| Crystal | Symmetry | Case | Theory | Remark | Result | experimental value |
|---|---|---|---|---|---|---|
| Ag2S2TeTi | Cmc2_1 | - | r2SCAN | - | calculated minimum direct band gap 1.011 eV | - |
| OTi6 | P-31c | (10-10) in-plane biaxial strain of +1.2% | GFN1-xTB (tight binding) | - | volume 16.0 Å^3/atom | unstrained OTi6 (P-31c): volume 15.49 Å³/atom (diffraction) |
| As3GaIn2 | C2/m | under 2 GPa pressure | r2SCAN-L | - | calculated Eg 0.00 eV | - |
| Hf4O5 | I4/m | - | r2SCAN | - | volumetric mass density 12.45 g/cm³; avg. NN distance rNN 2.154 Å; a-axis lattice constant 6.965 Å; unit-cell parameter c 4.365 Å; Hf-site bond length averaged over the 6 nearest neighbours 2.223 Å | - |
| Ca3SiO | Pm-3m | - | r2SCAN | - | volume 20.9 Å^3/atom | Ca3SiO (Pnma): volume 20.98 Å³/atom (diffraction) |
| ZrGeO4 | I41/a | -0.5% biaxial strain in the (001) plane | r2SCAN | - | a-axis lattice constant 4.854 Å; unit-cell parameter c 10.64 Å; volumetric mass density 6.037 g/cm³; avg. NN distance rNN 1.832 Å; shortest Zr nearest-neighbour distance 2.136 Å; maximum distance from Zr to its first-shell neighbors 2.278 Å | unstrained ZrGeO4 (I41/a): a = 4.866, c = 10.55 Å |
| TiRuFeGe | F-43m | - | SCAN+rVV10 | - | formation energy per atom -0.66 eV atom⁻¹ | - |
| AgCuRu6 | C2/m | - | PBEsol | - | volume 13.5 Å^3/atom | - |
| Cd3GaIn4Zr8 | I4/mmm | under uniaxial strain of -1.5% in the [001] direction | rMS-RPBEl | - | density of states N(E) averaged over approximately EF ± 0.4 eV 0.714 states/eV per atom | - |
| ScIrNiGa | P63mc | - | PET-OMat-S (machine-learned potential) | - | c44 41.65 GPa; VRH Poisson's ratio 0.348; aggregate compressional wave velocity VP 4.514 km s⁻¹; transverse wave speed cT in a polycrystalline solid 2.180 km s⁻¹; elastic-constant Debye temperature TD 290.5 K | - |
| Au2GaMg | Fm-3m | - | PBEsol | - | c44 34.75 GPa; VRH Poisson's ratio 0.445 | - |
| Li3PSe4 | Pmn2_1 | - | AM05 | doubtful | mh* (harmonic average over directions) 1.149 m_e | - |
| P2S7 | P-1 | - | r2SCAN+D3(BJ) | - | calculated minimum direct band gap 2.163 eV | - |
| Cr3Te4 | R-3 | using the Mo3Te4 cell parameters | PET-OMat-S (machine-learned potential) | - | bulk elastic modulus 17 GPa | Cr3Te4 (C2/m): bulk modulus 43 GPa (powder, synchrotron XRD in diamond anvil cell to 30 GPa) |
| BCCo2In2Rh4 | I4/mmm | - | PET-OMat-S (machine-learned potential) | - | lowest Γ-point phonon frequency excluding acoustic modes (imaginary reported as negative) 40.71 cm^-1 | - |
| YRu4Si6 | I-42m | - | rev-vdW-DF2 | - | density of states N(E) averaged over approximately EF ± 0.4 eV 0.372 states/eV per atom | - |
| BiIn | P2/m | P2/m chemical order, 50% hetero-pairs | HSE06 | - | calculated Eg 0.00 eV | - |
| CaFeOTe | P2_1/m | - | PET-OMat-S (machine-learned potential) | - | volume 21.3 Å^3/atom | - |
| P4Pb3 | P-43m | - | PET-OMat-S (machine-learned potential) | - | aggregate compressional wave velocity VP 3.004 km s⁻¹; transverse wave speed cT in a polycrystalline solid 1.760 km s⁻¹; elastic-constant Debye temperature TD 190.8 K | - |
| Fe2NiPd3Pt2 | Amm2 | under uniaxial strain of -1.5% in the [010] direction | SOGGA | - | density of states N(E) averaged over approximately EF ± 0.2 eV 1.027 states/eV per atom; near-EF spin polarization -35.84 %; largest on-site spin moment 2.909 Bohr magnetons; axial stress under uniaxial loading (tensile positive) -4.558 GPa | - |
| CuGa2LaPt4 | R-3m | - | r2SCAN | - | volume 17.4 Å^3/atom | - |
| Ag7AuCa2P4 | Pm | (001) in-plane biaxial strain of +2.4%, no out-of-plane cell relaxation | HSE06 | - | calculated Eg 0.00 eV | - |
| Co3MnPd | Imm2 | (010) in-plane biaxial strain of -1.2% | PBEsol | doubtful | a-axis lattice constant 2.497 Å; length of lattice vector b 3.514 Å; unit-cell parameter c 12.67 Å; volumetric mass density 10.10 g/cm³; avg. NN distance rNN 2.385 Å; shortest Mn nearest-neighbour distance 2.358 Å | - |
| GeH3Cl | Cmc21 | at 2 GPa | MGGAC | - | calculated minimum direct band gap 5.926 eV | - |
| CuO2Sr | Cmmm | - | PBEsol | - | density of states N(E) averaged over approximately EF ± 0.2 eV 0.554 states/eV per atom | - |
| IrRu2Ti3 | P4/mmm | - | LDA | - | density of states N(E) averaged over approximately EF ± 0.4 eV 0.807 states/eV per atom | - |
| Br2I6NbTa | C2 | ε = +1.5% along [010], all other strain components zero | SG4 | doubtful | mh* (harmonic average over directions) 0.887 m_e | - |
| GeIr8 | I4/mmm | (110) in-plane biaxial strain of +1% | GFN1-xTB (tight binding) | - | strain energy 1.667 meV/atom; average in-plane normal stress (+ tensile, − compressive) 1.795 GPa | - |
| TaW2 | Fd-3m | - | r2SCAN | - | formation energy per atom 0.07 eV atom⁻¹ | - |
| ordered Zn0.75Hg0.25S | Pmm2 | - | PBEsol | - | volume 20.6 Å^3/atom | - |
| Fe3Co2Pd | P-3m1 | - | PBEsol | - | formation energy per atom 0.07 eV atom⁻¹ | - |
| HfO9Sc2Sr3 | P-3m1 | - | PBEsol | - | volume 13.7 Å^3/atom | - |